First-principles data

formula	space group	system	measured	theory	remark	result
HfZr₂Co₆Sn₃	#71	-	-	DFT (PBEsol)	-	cell volume per atom 14.8 Å3/atom
Pd₄CuAuSn₄	#12	-	-	DFT (r2SCAN)	-	formation enthalpy -0.35 eV/atom
La2Cd4Zn2GaSn	C222	on the lattice of La2Au4Zn2GaSn	-	DFT (r2SCAN)	-	DOS near EF (about ±0.2 eV) 0.333 states/eV per atom
Ca₂MgSe₃	#164	-	-	DFT (r2SCAN)	-	orientationally averaged effective hole mass (harmonic average) 0.450 m0
Ga₂O₃	#62	-	Ga2O3 (beta (monoclinic), C2/m): band gap 4.7 eV (XPS O 1s energy loss)	hybrid DFT (HSE06)	-	computed bandgap 3.36 eV
ordered Pt₂Ge₀.₅Si₀.₅	#123	-	-	AM05	-	cell volume per atom 15.8 Å3/atom
ZrMo2AlN4	P3m1	on the lattice of WMo2AlN4	-	HISS+SOC	-	computed bandgap 0.00 eV
L12 Pt₃In	#221	+1.6% biaxial strain in the (111) plane, other dimensions held	unstrained Pt3In (Cu3Au type, Pm-3m): band gap 0 eV (a metal, no gap)	r2SCAN-L	-	computed bandgap 0.00 eV
RuAl₇	#2	-	-	HISS	-	DOS near EF (about ±0.2 eV) 0.359 states/eV per atom
Nb₂SnS₂Se₄	#156	-	-	rVV10	without LO-TO splitting	ω_max(Γ) 329 1/cm
Ba₂Ag₂SeTeF₂	#99	-1.5% biaxial strain in the (100) plane	-	r2SCAN+D3(BJ)-ATM	-	E_strain 3.142 meV per atom; mean in-plane stress σ∥ (positive = tensile) -1.461 GPa
SrCaTiPtO6	I-4	-	-	hybrid DFT (HSE06)	-	computed bandgap 2.59 eV
NaAgYInI₆	#146	-	-	PET-MAD-S 1.6 (machine-learned potential)	-	lowest zone-center optical phonon frequency (negative if imaginary) 30.25 1/cm
Zn₂InAl₃O₈	#166	-	-	DFT (LDA)	-	cell volume per atom 10.0 Å3/atom
Au₄In₇Sb	#215	-	-	MS-PBEl	-	cell volume per atom 23.9 Å3/atom
La₄CS₂	#65	-	-	SevenNet-l3i5 (machine-learned potential)	-	formation enthalpy -1.33 eV/atom
MgLa₂Ga₃	#123	-	-	hybrid DFT (HSE06)	-	DOS near EF (about ±0.2 eV) 0.480 states/eV per atom; Hill-averaged shear modulus GH 31.55 GPa; E_VRH 79.29 GPa; elastic stiffness coefficient c11 74.27 GPa; elastic stiffness coefficient c12 40.05 GPa; elastic stiffness coefficient c13 38.56 GPa
Ta3VCr8	P-4m2	-	-	DFT (r2SCAN)	-	volumetric mass density 10.48 g/cm3; avg. NN distance rNN 2.540 Å; a 4.834 Å; length of lattice vector c 6.848 Å; average nearest-neighbor distance at the 16-coordinate V site 2.854 Å
Ta₆W₄CuRh	#139	-	-	SOGGA11	-	computed bandgap 0.00 eV
Ga₂AlNP₂	#44	at 8 GPa	-	AM05	-	computed bandgap 0.47 eV
La3Y3In2GaGe3	C2	-	-	DFT (r2SCAN)	-	computed bandgap 0.00 eV
LaAgSi	#109	-	-	DFT (PBEsol)	-	DOS near EF (about ±0.2 eV) 0.799 states/eV per atom
Nb₂TiC₃	#71	-	-	PET-MAD-S 1.6 (machine-learned potential)	without LO-TO splitting	ω_max(Γ) 638 1/cm
ZrTiPd	#129	-	-	WC	-	computed bandgap 0.00 eV